Compound	Space group	Case	Functional	Remark	Average volume per atom [Å^3/atom]	lab value
hexagonal lanthanum silicide (LaSi2)	P6/mmm, #191	-	PET-OMat-S (machine-learned potential)	-	21.6	-
rock-salt TaC	Fm-3m	-	r²SCAN+rVV10	-	11.1	volume = 11.04 Å³/atom (diffraction)
trigonal As1 Ga3 N1 P1	P3m1, #156	+1.2% (11-20) biaxial strain	PBEsol	-	18.5	-
rhombohedral Cu1 Hg1 S1 Te1	R3m, #160	-	PBE	-	25.7	-
indium nitride (InN)	-	-	PBE	-	16.0	volume = 15.39 Å³/atom (diffraction)
trigonal cadmium manganese tantalum oxide (Cd2Mn2Ta2O9)	P-3c1, #165	-	PBE+U	-	12.8	-
rhombohedral strontium titanium oxide (SrTiO3)	R3m, #160	-	rigid-ion Morse (force field)	doubtful	12.1	SrTiO3 (Pm-3m): volume = 11.85 Å³/atom (diffraction)
cubic RbPbBr3	-	-	MACE-MPA-0 (machine-learned potential)	-	43.1	-